How well do first-principles methods describe TlYbS2 (P63/mmc)?

### Lattice constant c
| source | value | notes |
|---|---|---|
| HSE06 | 15.06 Å | calculated |
| experiment | 15.277 Å | hexagonal beta-RbScO2 type, single crystal, 273 K, single-crystal X-ray diffraction |

### Lattice constant a
| source | value | notes |
|---|---|---|
| HSE06 | 3.929 Å | calculated |
| experiment | 3.945 Å | hexagonal beta-RbScO2 type, single crystal, 273 K, single-crystal X-ray diffraction |